* tetragonal LuScCu2O2Se2 [P4mm, #99], neutral Cu vacancy (V(Cu)), 32-site supercell: optB86b-vdW calculated largest eigenvalue gap in the neighborhood of the Fermi level 1.295 eV, calculated E_LUMO − E_HOMO 0.000 eV
* Rb4CdP2 [R-3m], Ba substituting for Rb (9-fold site), 1 in 16: rSCAN calculated largest eigenvalue gap in the neighborhood of the Fermi level 0.693 eV, calculated E_LUMO − E_HOMO 0.000 eV
* cubic KTaO3 (KTO) [Pm-3m, #221], Y on the Ta site (Y(Ta)), sublattice concentration 1/7: HSE06 hybrid DFT calculated largest eigenvalue gap in the neighborhood of the Fermi level 3.627 eV, calculated E_LUMO − E_HOMO 0.000 eV, total magnetic moment per cell 1.998 μ_B, largest on-site spin moment 0.122 μ_B; vs experiment: undoped KTaO3 (Pm-3m): band gap = 3.6 eV (powder, diffuse reflectance absorption spectroscopy)
* monoclinic Ca3Sb2S4Te2 [C2/m, #12], neutral Te antisite on the Ca site (Te(Ca)) (site 2 of 2), 33-site supercell: vdW-DF-cx calculated largest eigenvalue gap in the neighborhood of the Fermi level 0.772 eV, calculated E_LUMO − E_HOMO 0.772 eV
* cubic AgBC4N4 (silver tetracyanoborate) [P-43m, #215]: RS-DDH calculated largest eigenvalue gap in the neighborhood of the Fermi level 8.362 eV, calculated E_LUMO − E_HOMO 8.362 eV
* Cu2CdSiS3Se [Cm], Te substituting for S (site 1 of 2), 1 in 12: GGA-PBEsol calculated largest eigenvalue gap in the neighborhood of the Fermi level 0.718 eV, calculated E_LUMO − E_HOMO 0.718 eV
* rhombohedral RaWF6 [R-3m, #166], neutral Li interstitial (Li(i)), 24-site supercell: r2SCAN meta-GGA calculated largest eigenvalue gap in the neighborhood of the Fermi level 5.117 eV, calculated E_LUMO − E_HOMO 0.000 eV
* orthorhombic Sc3InGaN5 [Imm2, #44]: r2SCAN0 calculated largest eigenvalue gap in the neighborhood of the Fermi level 3.132 eV, calculated E_LUMO − E_HOMO 3.132 eV